DFT results

monoclinic NaSiBO₄ (space group Cc, #9) by HSE06 hybrid DFT -> theoretical minimum direct energy gap 7.67 eV
monoclinic K₂Cd₃Te₄ (space group C2/c, #15) by r²SCAN+rVV10 -> theoretical minimum direct energy gap 2.02 eV
K2NiF4-type CaNdAlO₄ (space group I4mm, #107) by HSE06 hybrid DFT (remark: 4f levels left out) -> theoretical minimum direct energy gap 5.21 eV, theoretical band gap in the presence of spin-orbit coupling 4.68 eV
CeIn(BO3)2 (space group R-3) by HSE06 hybrid DFT -> theoretical minimum direct energy gap 3.89 eV, theoretical band gap in the presence of spin-orbit coupling 3.87 eV, density 5.17 g/cm³, E_hull (compound itself excluded from the hull) 14 meV per atom
CuZn2AlSe4 (space group I-42m) by HSE06 hybrid DFT -> theoretical minimum direct energy gap 2.19 eV, density 4.95 g/cm³, E_hull (compound itself excluded from the hull) 1 meV per atom
orthorhombic LiGaSe₂ (space group Pmc2₁, #26) by HSE06 hybrid DFT -> theoretical minimum direct energy gap 2.46 eV [measured: LiGaSe2 (Pna21): band gap 3.3 eV (powder, diffuse reflectance)]
V2O5 (space group P4/n) by HSE06 hybrid DFT -> theoretical minimum direct energy gap 2.70 eV [measured: V2O5 (Pmmn): smallest direct gap 2.3 eV (powder, diffuse reflectance)]
AlP (space group Pbam) by HSE06 hybrid DFT -> theoretical minimum direct energy gap 2.61 eV [measured: AlP (F-43m): smallest direct gap 3.56 eV (300 K)]
trigonal HgSi₂O₄ (space group P3̄m1, #164) by HSE06 hybrid DFT -> theoretical minimum direct energy gap 1.43 eV, theoretical band gap in the presence of spin-orbit coupling 0.22 eV, density 3.65 g/cm³, E_hull (compound itself excluded from the hull) 36 meV per atom
RuOsSi4 (space group Cmce) by HSE06 hybrid DFT -> theoretical minimum direct energy gap 1.31 eV, theoretical band gap in the presence of spin-orbit coupling 1.20 eV
monoclinic SnF₂·H₂O (space group Cm, #8) by HSE06 hybrid DFT -> theoretical minimum direct energy gap 4.91 eV
Ca3Al2Sn2SiO12 (space group I4122), no spin by r2SCAN meta-GGA -> theoretical minimum direct energy gap 4.51 eV
cubic Cs₂LiSbCl₆ (space group Fm3̄m, #225) by HSE06 hybrid DFT -> theoretical minimum direct energy gap 4.16 eV, theoretical band gap in the presence of spin-orbit coupling 3.53 eV
orthorhombic MgSi₂O₅ (space group Pbam, #55) by HSE06 hybrid DFT -> theoretical minimum direct energy gap 6.95 eV
monoclinic Ag₂CdSiSe₂S₂ (space group C2, #5) by HSE06 hybrid DFT -> theoretical minimum direct energy gap 1.85 eV
trigonal LiAgGeF₆ (space group P3̄1c, #163) by HSE06 hybrid DFT -> theoretical minimum direct energy gap 4.81 eV, theoretical band gap in the presence of spin-orbit coupling 4.70 eV, density 4.11 g/cm³, E_hull (compound itself excluded from the hull) -5 meV per atom
triclinic Gd₁₂Al₁₇Si₃O₄₅N₃ (space group P1, #1) by HSE06 hybrid DFT -> theoretical minimum direct energy gap 4.66 eV, theoretical band gap in the presence of spin-orbit coupling 4.65 eV
tetragonal YO(OH) (space group I4/m, #87) by HSE06 hybrid DFT -> theoretical minimum direct energy gap 4.68 eV
Sr3TeS2 (space group Immm) by HSE06 hybrid DFT -> theoretical minimum direct energy gap 3.00 eV, theoretical band gap in the presence of spin-orbit coupling 2.52 eV
AlSbO4 (space group Cmmm) by HSE06 hybrid DFT -> theoretical minimum direct energy gap 3.82 eV, theoretical band gap in the presence of spin-orbit coupling 3.82 eV
BaCa2O3 (space group P-3m1) by HSE06 hybrid DFT -> theoretical minimum direct energy gap 4.07 eV, theoretical band gap in the presence of spin-orbit coupling 3.85 eV
triclinic La₈PdTa₇O₃₁F (space group P1, #1) by r²SCANh -> theoretical minimum direct energy gap 2.20 eV, theoretical band gap in the presence of spin-orbit coupling 2.18 eV, density 7.62 g/cm³, E_hull (compound itself excluded from the hull) 36 meV per atom
monoclinic AsSe₂ (space group C2/m, #12) by r²SCAN+rVV10 -> theoretical minimum direct energy gap 0.79 eV
monoclinic Na₂Si₄O₉ (space group P2₁/c, #14) by HSE06 hybrid DFT -> theoretical minimum direct energy gap 6.69 eV
rhombohedral Ca₃Ge₂S₂ (space group R3̄m, #166) by HSE06 hybrid DFT -> theoretical minimum direct energy gap 0.97 eV, theoretical band gap in the presence of spin-orbit coupling 0.68 eV
Zn4InAsSe4 (space group P1) by HSE06 hybrid DFT -> theoretical minimum direct energy gap 1.80 eV, theoretical band gap in the presence of spin-orbit coupling 1.69 eV
monoclinic HfGe₄O₁₀ (space group C2/m, #12) by DFT (PBEsol) -> theoretical minimum direct energy gap 3.75 eV
orthorhombic Al₇As₃P₂S₃ (space group Pmc2₁, #26) by HSE06 hybrid DFT -> theoretical minimum direct energy gap 2.98 eV, theoretical band gap in the presence of spin-orbit coupling 2.75 eV
cubic Sc₆WN₈ (space group Fm3̄m, #225) by HSE06 hybrid DFT -> theoretical minimum direct energy gap 1.35 eV
tetragonal K₂BaGeTe₄ (space group P4̄2₁c, #114) by HSE06 hybrid DFT -> theoretical minimum direct energy gap 1.40 eV, theoretical band gap in the presence of spin-orbit coupling 1.29 eV
Ba3PbBi4O12 (space group P1) by PBE0 -> theoretical minimum direct energy gap 2.68 eV, density 8.33 g/cm³, E_hull (compound itself excluded from the hull) 27 meV per atom
cubic ZnBe₃Te₄ (space group P4̄3m, #215) by r²SCANh -> theoretical minimum direct energy gap 2.77 eV, theoretical band gap in the presence of spin-orbit coupling 2.47 eV, density 5.21 g/cm³, E_hull (compound itself excluded from the hull) 19 meV per atom